Calculated properties

We ran HSE06+D3(BJ) on a two-dimensional (2D) nanosheet of RhTeBr (#156) (1 layer) and found that its calculated energy band gap is 2.46 eV. We ran HSE06 on Cd3S2Te(11-20) surface (#156) (4.3 Å film) and found that its calculated energy band gap is 2.96 eV. We ran HSE06 on Co2Fe8Si(100) surface (#12) (13.7 Å film) and found that its calculated energy band gap is 0.00 eV. We ran HISS on cubic magnesium peroxide(110) surface (3.4 Å film) and found that its calculated energy band gap is 6.06 eV. Experiment gives MgO2 (Pa-3) an optical gap of 4.41 eV (nanostructure, UV-Vis absorption). We ran HSE06 on Hf3Si2(100) surface (#127) (7.0 Å film) and found that its calculated energy band gap is 0.00 eV. When a sheet of MoSeTe (P63mc) (1 layer) is calculated with rev-vdW-DF2, the calculated energy band gap is 1.33 eV. When CoRhSrSi2(100) surface (#119) (4.0 Å film) is calculated with HSE06, the calculated energy band gap is 0.00 eV. When NbTe3 (#11) is calculated with HSE06+D3(BJ), the calculated energy band gap is 0.00 eV. When the (100) surface of SrIrNiSb2 (P4/nmm) (9.1 Å film) is calculated with PBEsol, the calculated energy band gap is 0.00 eV. We ran HSE06 on Ga2Ir4Sr4SiGe (#107) and found that its calculated energy band gap is 0.00 eV. When the (100) surface of SrAg2SbAs (P4/nmm) (9.2 Å film) is calculated with r2SCAN, the calculated energy band gap is 0.00 eV. We ran PBEsol on the (010) surface of NbFeGe (Pnma) (9.5 Å film) and found that its calculated energy band gap is 0.00 eV.